Simulation summary

At the r²SCAN+rVV10 level, titanium(III) chloride (TiCl$_3$) (C2/m, #12) shows a mean atomic volume of 23.2 Å3/atom. Experiment gives it a volume of 23.39 Å³/atom (diffraction).

At the PBE level, BaCaFe$_4$O$_8$ (P$\bar{3}$1m, #162) shows a mean atomic volume of 14.0 Å3/atom. In experiments on BaCaFe4O8 (P-31m), the volume is 13.93 Å³/atom (diffraction).

At the PBE level, CoPdP (P$\bar{6}$2m, #189) shows a mean atomic volume of 12.3 Å3/atom.

According to r2SCAN, Cs$_2$La$_3$YCl$_{14}$ (Cmcm, #63) has a mean atomic volume of 30.0 Å3/atom.

According to r2SCAN, MnNiIrAl (F$\bar{4}$3m, #216) has a density of 10.57 g cm⁻³, a cohesive energy of 5.30 eV atom⁻¹ and a N(E$_F$) of 0.233 per eV per atom.

According to r2SCAN, SrPdO$_3$ (Pm$\bar{3}$m, #221) has a highest magnetic moment on any atom of 0.20 μB, a saturation magnetization of 0.09 T, a magnitude of the spin polarization at the Fermi level of 74 % and an energetic preference for ferromagnetism over the lowest-lying alternative ordering of 12 meV per magnetic atom.

According to r2SCAN, Li$_2$BaW$_2$O$_8$ (P$\bar{3}$, #147) has a theoretical electronic band gap of 5.65 eV.

According to r²SCAN, quasi-harmonic to first order, SnAs$_2$O$_7$ (C2, #5) has a mean linear thermal expansion coefficient at 300 K from r2SCAN of 3.2 ×10⁻⁶ K⁻¹, a mean α$_L$ (r²SCAN, 300–1000 K) of 4.5 ×10⁻⁶ K⁻¹, a r2SCAN Grüneisen parameter γ at 300 K of 0.38 and an α$_V$ B$_T$ (300 K, r²SCAN) of 0.84 MPa/K.